CuGaGe in No. 129
functional: r2SCAN meta-GGA
crystal density: 6.970 g/cm3
avg. NN distance rNN: 2.515 Å
unit cell dimension a: 4.094 Å
length of lattice vector c: 5.855 Å
mean distance between the germanium site and the 4 closest atoms: 2.513 Å

GaAlNP in No. 156
functional: r2SCAN meta-GGA
crystal density: 3.869 g/cm3
avg. NN distance rNN: 2.044 Å
unit cell dimension a: 3.502 Å
length of lattice vector c: 11.45 Å
mean distance between the phosphorus site and the 4 closest atoms: 2.270 Å

calcium fluorotitanate in No. 148
functional: r2SCAN meta-GGA
crystal density: 2.397 g/cm3
avg. NN distance rNN: 1.918 Å
unit cell dimension a: 5.826 Å
length of lattice vector c: 14.27 Å
mean distance between the calcium site and the 6 closest atoms: 2.251 Å

CaPb₄Se₂S₃ in No. 12
functional: r2SCAN meta-GGA
crystal density: 6.856 g/cm3
avg. NN distance rNN: 2.927 Å
unit cell dimension a: 13.43 Å
cell parameter along the b axis: 6.021 Å
length of lattice vector c: 9.502 Å
β (conventional cell): 134.9 deg

ScPt₅Al₂ in No. 139
functional: DFT (PBEsol)
crystal density: 15.02 g/cm3
avg. NN distance rNN: 2.642 Å
unit cell dimension a: 4.009 Å
length of lattice vector c: 14.78 Å
mean distance between the scandium site and the 12 closest atoms: 2.853 Å

VNb in P4/nmm
functional: r2SCAN meta-GGA
crystal density: 7.626 g/cm3
avg. NN distance rNN: 2.681 Å
unit cell dimension a: 3.143 Å
length of lattice vector c: 6.342 Å
mean distance between the niobium site and the 14 closest atoms: 2.941 Å

Pt₂Au in No. 139
functional: r2SCAN meta-GGA
crystal density: 20.33 g/cm3
avg. NN distance rNN: 2.786 Å
unit cell dimension a: 2.807 Å
length of lattice vector c: 12.18 Å
mean distance between the platinum site and the 12 closest atoms: 2.818 Å

GaAlS₂ in No. 187
functional: HSE06+D3
crystal density: 3.031 g/cm3
avg. NN distance rNN: 2.314 Å
unit cell dimension a: 3.565 Å
length of lattice vector c: 16.01 Å
mean distance between the sulfur site and the 3 closest atoms: 2.314 Å

Hf₃Ru₆InGa₂ in No. 71
functional: r2SCAN meta-GGA
crystal density: 12.37 g/cm3
avg. NN distance rNN: 2.691 Å
unit cell dimension a: 4.452 Å
cell parameter along the b axis: 6.304 Å
length of lattice vector c: 13.36 Å
mean interatomic distance between indium and its 8 nearest neighbouring atoms: 2.772 Å

Al₅P₄As in No. 44
functional: r2SCAN meta-GGA
crystal density: 2.639 g/cm3
avg. NN distance rNN: 2.379 Å
unit cell dimension a: 3.903 Å
cell parameter along the b axis: 19.51 Å
length of lattice vector c: 5.514 Å
mean distance between the aluminum site and the 4 closest atoms: 2.389 Å

La3Al in Pm-3m
functional: DFT (PBEsol)
crystal density: 6.313 g/cm3
avg. NN distance rNN: 3.455 Å
unit cell dimension a: 4.887 Å
mean distance between the aluminum site and the 12 closest atoms: 3.455 Å
expt.: density 5.576 g/cm³ (cubic, X-ray density), a = 5.049 Å (single crystal, 40 K, single-crystal X-ray diffraction)

AuAgSn in No. 129
functional: r2SCAN meta-GGA
crystal density: 11.53 g/cm3
avg. NN distance rNN: 2.803 Å
unit cell dimension a: 4.155 Å
length of lattice vector c: 7.069 Å
mean distance between the silver site and the 8 closest atoms: 2.924 Å

InAlB₂N₄ in No. 121
functional: r2SCAN meta-GGA
crystal density: 5.051 g/cm3
avg. NN distance rNN: 1.745 Å
unit cell dimension a: 4.080 Å
length of lattice vector c: 8.667 Å
mean distance between the aluminum site and the 4 closest atoms: 1.875 Å

CsTlCuAgBr3Cl in P1
functional: r2SCAN meta-GGA
crystal density: 4.685 g/cm3
avg. NN distance rNN: 2.589 Å
unit cell dimension a: 6.879 Å
cell parameter along the b axis: 6.979 Å
length of lattice vector c: 7.097 Å
mean interatomic distance between copper and its 2 nearest neighbouring atoms: 2.178 Å

Ca2PbI6 in C2/m
functional: r²SCAN+rVV10
crystal density: 4.691 g/cm3
avg. NN distance rNN: 3.144 Å
unit cell dimension a: 19.15 Å
cell parameter along the b axis: 4.497 Å
length of lattice vector c: 8.766 Å
β (conventional cell): 100.4 deg

VRuAuZn in F-43m
functional: r2SCAN meta-GGA
crystal density: 11.88 g/cm3
avg. NN distance rNN: 2.660 Å
unit cell dimension a: 6.143 Å
mean distance between the gold site and the 8 closest atoms: 2.660 Å